First-principles data

Compound & Space group & System & experiment & Functional & Remark & Formation enthalpy [eV per atom] \\
\hline
ordered Al$_{0.625}$In$_{0.125}$Ga$_{0.25}$P$_{0.75}$As$_{0.25}$ & P1 & - & - & PBE+D3 & doubtful: it includes the strain energy of another functional's geometry & -0.49 \\
Sb2S2BrI & Pmn21 & sheet, 1 layer & - & PBE+D3(BJ) & - & -0.48 \\
InGaC$_{3}$N$_{6}$ & R3c & - & - & DFT-r2SCAN & doubtful: it includes the strain energy of another functional's geometry & -0.08 \\
Cs2NaScF6 & Fm-3m & - & - & SevenNet-l3i5+D3(BJ) (machine-learned potential) & - & -3.43 \\
CrSi & P213 & - & formation enthalpy -13.1 kcal/mol, or -0.284 eV/atom (298 K) & DFT (LDA) & doubtful: it includes the strain energy of another functional's geometry & -0.33 \\
CdI2-type iron dibromide & P$\bar{3}$m1 & - & formation enthalpy -249.8 kJ/mol, or -0.863 eV/atom (298 K) & MACE-MPA-0 (machine-learned potential) & doubtful: it includes the strain energy of another functional's geometry & -0.58 \\
tungsten molybdenum germanide (W$_{2}$MoGe$_{6}$) & C222 & - & - & DFT-PBEsol & doubtful: it includes the strain energy of another functional's geometry & -0.04 \\
platinum nickel silicide (PtNiSi$_{2}$) & P4mm & - & - & DFT-PBEsol & - & -0.56 \\
KScBr4 & Cmmm & - & - & DFT-PBE & - & -1.80 \\
TiCrSb2 & P-3m1 & - & - & PW91 & doubtful: it includes the strain energy of another functional's geometry & -0.14 \\
CoRh2Ir & Pmm2 & - & - & RPBE & doubtful: it includes the strain energy of another functional's geometry & 0.03 \\
beta-Nb2N & P-31m & - & formation enthalpy -255.6 kJ/mol (298.15 K, combustion bomb calorimetry) & DFT-PBEsol & - & -1.10 \\
vanadium(IV) selenide (VSe$_{2}$) & P$\bar{3}$m1 & - & - & PBE+D3(BJ) & - & -0.69 \\
β-trigermanium tetranitride & P6$_{3}$/m & - & Ge3N4 (phase not stated): formation enthalpy -15.7 kcal/mol (298 K) & DFT (LDA) & doubtful: it includes the strain energy of another functional's geometry & -0.33 \\
trimagnesium diarsenide (Mg$_{3}$As$_{2}$) & Pn$\bar{3}$m & - & Mg3As2 (phase not stated): formation enthalpy -371.5 kJ/mol (298 K) & DFT-PBEsol & - & -0.44 \\
TaWMo & Fmm2 & - & - & DFT-PBE & - & -0.08 \\
silver tetrachloroaluminate (AgAlCl$_{4}$) & C2/m & - & - & PBE+D3 & doubtful: it includes the strain energy of another functional's geometry & -1.27 \\
Ge$_{4}$AsS$_{2}$Cl & Pm & - & - & rev-vdW-DF2 & - & -0.30 \\
Co$_{2}$NiCl$_{5}$Br & Cm & - & - & DFT-PBEsol & doubtful: it includes the strain energy of another functional's geometry & -0.58 \\
titanium zinc silicide (Ti$_{2}$ZnSi) & Pmmm & - & - & DFT-PBEsol & - & -0.46 \\
ordered In$_{0.5}$Al$_{0.5}$ScO$_{3}$ & R3 & - & - & SevenNet-l3i5 (machine-learned potential) & - & -2.86 \\
hafnium titanium tin oxide (Hf$_{2}$TiSnO$_{8}$) & Immm & - & - & SevenNet-0+D3(BJ) (machine-learned potential) & - & -3.01 \\
Zn5CdS6 & P31m & - & - & SevenNet-0 (machine-learned potential) & - & -0.77 \\
TiBiAlRuO$_{6}$ & R3 & - & - & MACE-MPA-0 (machine-learned potential) & - & -2.05 \\
ordered Sn$_{0.5}$Ge$_{0.5}$Sb$_{2}$TeSe$_{3}$ & - & 2D sheet & - & DFT-PBE & doubtful: it includes the strain energy of another functional's geometry & -0.21 \\
tungsten rhenium selenide (WReSe$_{4}$) & Cm & - & - & DFT-r2SCAN & doubtful: it includes the strain energy of another functional's geometry & -0.36 \\
CdZnPF & P-6m2 & - & - & DFT-r2SCAN & doubtful: it includes the strain energy of another functional's geometry & -1.03 \\
CsTlPb2Br6 & Pmn21 & - & - & revPBE & doubtful: it includes the strain energy of another functional's geometry & -1.14 \\
hafnium molybdenum arsenide (HfMoAs$_{4}$) & Cm & - & - & optB88-vdW & doubtful: it includes the strain energy of another functional's geometry & -0.40 \\
WMoSO$_{3}$ & Amm2 & - & - & DFT-PBE & doubtful: it includes the strain energy of another functional's geometry & -1.40 \\
Ga3AlN2P2 & P3m1 & - & - & DFT-PBEsol & - & -0.45 \\
Pb$_{3}$Si$_{2}$C$_{3}$ & P3m1 & 2D sheet, layer count 1 & - & WC & doubtful: it includes the strain energy of another functional's geometry & 0.55 \\